First-principles data

formula	space group	functional	volume [Å³/atom]	observed
Ag	Im-3m, no. 229	DFT (PBE)	18	Ag (Fm-3m): volume 16.87 Å³/atom (diffraction)